First-principles data

formula	space group	system	measured	functional	volume per atom [Å^3/atom]
chalcopyrite copper indium selenide	-	-	volume 24.26 Å³/atom (diffraction)	revPBE+D3	24.8
luzonite Al0.25Ga0.75As	P-43m	-	-	revTPSS	22.8
rock-salt scandium(III) nitride	-	P = 10 GPa	ScN (Fm-3m) at ambient pressure: volume 10.94 Å³/atom (diffraction)	GGA-PBEsol	10.7
platinum	Fm-3m	-	volume 15.09 Å³/atom (diffraction)	revPBE	15.8